Calculated properties

| Compound | Symmetry | System | Theory | Remark | Electron affinity (EA) [eV] | experiment |
|---|---|---|---|---|---|---|
| W2MoS4Se2 | Cm, No. 8 | isolated sheet, 2 layers | r2SCAN+D3(BJ) | doubtful | 4.02 | - |
| Al6Te2SSe3 | - | arsenic at the selenium position (site 2 of 2) in a sheet, 1 in 9 | HSEsol | doubtful | 4.95 | - |
| As4S3Se3 | Cm | sheet, 1 layer | DFT-LDA | doubtful | 4.52 | - |
| Sc2O3 | P-3m1 | (0001) surface, 11.1 Å film | HSE | - | 2.40 | - |
| rock-salt NaBr | - | (110)-oriented surface, 12.5 Å film | HSE06@PBE | - | 2.03 | NaBr (Fm-3m): electron affinity 0.4 eV (experimental parameter quoted from the review by Poole et al.) |
| SnPtS4 | C2/m, No. 12 | isolated sheet, 2 layers | HSE06@PBE | - | 4.82 | - |
| Ge3Sn | R3m | (11-20) surface, 6.4 Å film, hydrogen-capped | GGA-PBE | - | 3.75 | - |
| rhombohedral CrCl3 | - | isolated sheet, 1 layer | HSE | - | 4.46 | - |